Computed values

Compound	Space group	Case	Theory	Remark	Result	experiment
HfMoGe	Pnma	(112) surface	r2SCAN+rVV10	-	surface formation energy 2.44 J/m2	-
In<sub>2</sub>Sn<sub>2</sub>Sr	P-3m1	-	r2SCAN+rVV10, for the best-conducting or the mean polarisation	above a zero of ε1 at 0.72 eV that is too damped to count	lowest plasmon energy for the electric field along the most conductive direction or averaged over directions 11.75 eV	-
GaNO<sub>2</sub>Zn<sub>2</sub>	P6<sub>3</sub>mc	-	DFT (r2SCAN)	-	heat of formation -1.31 eV per atom	-
LuFe2Si2	I4/mmm	-	DFT (r2SCAN)	-	density 7.61 g cm⁻³; formation energy ΔE<sub>cp</sub> relative to the most competing phases -35 meV/atom; crystal binding energy relative to isolated atoms 5.16 eV per atom; electronic DOS g(E<sub>F</sub>) 0.30 per eV per atom	-
MgZnS2	P-4m2	-	r2SCAN+rVV10	-	bulk modulus B 70 GPa	-
Mn3Fe	Pmmm	(011) surface	r2SCAN+rVV10	-	surface formation energy 2.48 J/m2	-
Fe<sub>3</sub>O<sub>8</sub>Pa	Cmmm	-	r2SCAN+U	-	theoretical smallest direct gap 0.85 eV; theoretical fundamental gap including spin–orbit effects 0.46 eV	-
TlTeF5	Pnma	-	hybrid DFT (HSE06)	-	theoretical smallest direct gap 6.13 eV	-
nickel(II) niobate	C2/c	(110)-oriented surface	r2SCAN+U	-	valence band maximum below the vacuum level 8.53 eV	-
F<sub>6</sub>Mg<sub>2</sub>Sn	P-31m	-	hybrid DFT (HSE06)	-	theoretical smallest direct gap 5.61 eV	-
BaCaMgP2	Cmc21	temperature: 300, mass of: Ba, mass: 40.0	Boltzmann equation in r2SCAN, with Ba's mass set to 40	-	share of κ<sub>lat</sub> due to interband phonon tunnelling at 300 K (r2SCAN, Boltzmann equation, mass substitution on one element) 4.99 %; relative weight of four-phonon processes in the scattering of heat-conducting phonons at 300 K after changing the mass of one atomic species (r2SCAN Boltzmann transport) 5.4 %; phonon mean free path at 50% cumulative lattice thermal conductivity at 300 K (BTE, r2SCAN, one element's mass changed) 28.6 nm; κ<sub>L</sub> along a at 300 K (BTE, r2SCAN, one element's mass modified) 4.60 W/m·K; r2SCAN lattice thermal conductivity κ<sub>lat</sub> in the b direction at 300 K from the Boltzmann transport equation with one element's mass altered 2.65 W/m·K; c-axis lattice thermal conductivity at 300 K from the Boltzmann transport equation in r2SCAN with the atomic mass of one element altered 3.18 W/m·K	-
barium bromide iodide	Pnma	-	r2SCAN+rVV10	-	bulk modulus B 30 GPa	-
holmium oxysulfate	C2/c	-	BSE on r2SCAN	-	O K-edge linear dichroism 3.32 Mb; E<sub>CBM</sub> − E<sub>peak</sub> for the first O K-edge XANES peak (BSE) 1.9 eV	-
O<sub>8</sub>SnTi<sub>3</sub>	Cmmm	-	DFT (r2SCAN)	without LO-TO splitting	highest Γ-point phonon frequency 797 cm^-1	-
aluminium monoselenide	R-3m	-	DFT (r2SCAN)	-	electron band mass 0.42 m0	-
chalcopyrite As<sub>2</sub>BeSn	I-42d	-	r2SCAN with the gap of HSE06, with independent particles	-	largest principal refractive index at 1550 nm 3.42	-
rhabdophane-type cerous phosphate	-	-	hybrid DFT (HSE06)	-	theoretical band gap 4.70 eV	-
AcMnO3	Pm-3m	-	DFT (r2SCAN)	-	net spin moment 0.80 μ_B/atom	-
C<sub>4</sub>Mn<sub>3</sub>NaO<sub>12</sub>	C2	-	r2SCAN+U	-	net spin moment 0.70 μ_B/atom	-
GaGd<sub>3</sub>O	Pnma	-	DFT (r2SCAN)	-	maximum local magnetic moment 7.12 μ_B; μ<sub>0M</sub> 2.45 T; Fermi-level spin polarization magnitude 100 %; magnetic energy difference ΔE = E<sub>other</sub> − E<sub>FM</sub> (lowest-energy other order) 73 meV per magnetic atom	-
beta-Zn2V2O7	C2/m	-	DFT (r2SCAN)	-	volume 12.1 Å3/atom	volume = 12.71 Å³/atom (diffraction)
Co<sub>2</sub>InZr<sub>2</sub>	P4/mbm	-	r2SCAN+DMFT at 600 K with a fixed double counting, paramagnetic, from the conductivity under 0.5 eV	-	DMFT plasma energy from the partial conductivity sum rule with a cutoff of 0.5 eV 4.47 eV	-
cadmium carbodiimide	R-3m	-	the Bethe-Salpeter equation for an X-ray absorption spectrum (on r2SCAN's bands)	-	BSE absorption cross-section at the first C K-edge peak 12.3 Mb	-
O<sub>5</sub>Ti<sub>2</sub>Tl<sub>2</sub>	C2/m	-	hybrid DFT (HSE06)	-	net spin moment 0.00 μ_B/atom	-
Ba<sub>2</sub>MgMoO<sub>6</sub>	Fm-3m	-	r2SCAN+U	-	density 6.14 g cm⁻³; formation energy ΔE<sub>cp</sub> relative to the most competing phases -39 meV/atom	-
CdPb<sub>3</sub>Se<sub>4</sub>	R-3m	-	hybrid DFT (HSE06)	-	theoretical band gap 0.89 eV	-
Ni<sub>3</sub>P<sub>3</sub>Ti<sub>2</sub>	Pnma	(410)-oriented surface, without spin polarization	DFT (r2SCAN)	-	E<sub>vac</sub> − E<sub>F</sub> 4.61 eV	-
alpha-molybdenum monoboride	-	-	DFT-PBEsol	-	shear modulus G 216 GPa; Young's modulus E 533 GPa	Young's modulus = 345 GPa (α, 298 K)
AlIr<sub>4</sub>Ta<sub>3</sub>	P4/mmm	-	DFT (r2SCAN)	-	heat of formation -0.77 eV per atom	-
BHf<sub>4</sub>N<sub>3</sub>	Pm-3m	-	r2SCAN, intrinsic part, bands filled at 300 K	-	r²SCAN intrinsic SHC for a spin current polarized along its flow direction 0 ħ/e S/cm; spin Hall conductivity σ<sub>SH</sub> from the r2SCAN meta-GGA -412 ħ/e S/cm	-
CuOTi<sub>3</sub>	Cmcm	(001)-oriented surface	DFT (r2SCAN)	-	surface formation energy 2.20 J/m2	-
Bi<sub>2</sub>C<sub>4</sub>O<sub>6</sub>	C2/m	-	BSE on r2SCAN	-	C K-edge linear dichroism 16.80 Mb; E<sub>CBM</sub> − E<sub>peak</sub> for the first C K-edge XANES peak (BSE) 2.5 eV	-